[MS0] ZrWMo2 (space group Fm-3m): volume = 16.7 A^3/atom
[DFT-PBEsol] rhombohedral LaTaC2 (lanthanum tantalum carbide) (space group R-3m): minimum optical phonon frequency ω_min at the Γ point (imaginary modes negative) = 111.7 cm⁻¹, 300 K lattice-scattering resistivity in the basal plane = 45.37 μΩ cm, phonon contribution to the c-axis resistivity at room temperature = 35.01 μΩ cm, λe-ph = 0.349, mean free path of electrons at room temperature = 6.572 nm
[DFT-r2SCAN] kesterite-type Cu2MgSnS4: calculated minimum vertical band gap = 0.668 eV [measured: Cu2MgSnS4 (I-4): band gap 1.55 eV (film, optical absorption)]
[r2SCAN+rVV10] Sr3PbSe4 (space group P4/mmm): calculated minimum vertical band gap = 1.579 eV
[r2SCAN+D3(BJ)] trigonal In2Ga2STe3 (space group P3m1), biaxially strained by -3% in the (0001) plane: calculated band gap = 1.06 eV
[DFT-PBEsol] HfZr2Ru3 (space group P4/mmm) (remark: without LO-TO splitting): highest-frequency Γ mode without LO–TO splitting = 260 cm⁻¹
[PET-OMAD-S (machine-learned potential)] rhombohedral Cd2Zn3S3Te2 (space group R3m): formation energy = -0.52 eV atom⁻¹
[DFT-PBEsol] tetragonal Cd-Pt-Ag compound Cd2PtAg (space group P4/mmm): mean density of states in a window of roughly ±0.2 eV centred on EF = 0.325 states/eV per atom, elastic stiffness constant C11 = 213.0 GPa, elastic stiffness constant C12 = 54.58 GPa, elastic stiffness constant C13 = 117.9 GPa, elastic stiffness constant C33 = 174.6 GPa, elastic stiffness constant C44 = 57.71 GPa